Simulation summary

CuO<sub>3</sub>Ta [R-3c] by r2SCAN+U+rVV10 -> bulk modulus 231 GPa
HfZr2Ta2Al2Si [Cmcm] by DFT-r2SCAN -> bulk modulus 147 GPa
Co3Rh4ZnAl4 [P4/mmm] by DFT-r2SCAN -> bulk modulus 195 GPa
farringtonite-type cobaltous phosphate by r2SCAN+U -> bulk modulus 87 GPa; vs lab value: bulk modulus 75 GPa (farringtonite-type monoclinic, 300 K, high-pressure powder XRD)
magnesium indium telluride (MgIn<sub>2</sub>Te<sub>4</sub>) [I-4] by r2SCAN+rVV10 -> bulk modulus 28 GPa
ZnNiFe4O8 [F-43m] by r2SCAN+U -> bulk modulus 184 GPa
Be<sub>6</sub>C<sub>4</sub>Si [P-4m2] by DFT-r2SCAN -> bulk modulus 209 GPa
IrO<sub>6</sub>V<sub>2</sub> [P321] by DFT-r2SCAN -> bulk modulus 229 GPa
AlCo<sub>2</sub>Ga<sub>2</sub> [P-3m1] by DFT-r2SCAN -> bulk modulus 120 GPa
O<sub>4</sub>TiV<sub>2</sub> [P-3m1] by r2SCAN+U -> bulk modulus 104 GPa
Li<sub>2</sub>MnNi<sub>5</sub>O<sub>8</sub> [Cmcm] by r2SCAN+U -> bulk modulus 174 GPa
Fe6In7GaO21 [Pm] by r2SCAN+U -> bulk modulus 189 GPa
rock-salt AsPa by r2SCAN+rVV10 -> bulk modulus 127 GPa
PdOs2O6 [Immm] by DFT-r2SCAN -> bulk modulus 234 GPa
CoFe<sub>2</sub>Sn [Cmcm] by DFT-r2SCAN -> bulk modulus 119 GPa
MnNb<sub>2</sub>S<sub>6</sub>Ta<sub>9</sub> [Pma2] by r2SCAN+rVV10 -> bulk modulus 153 GPa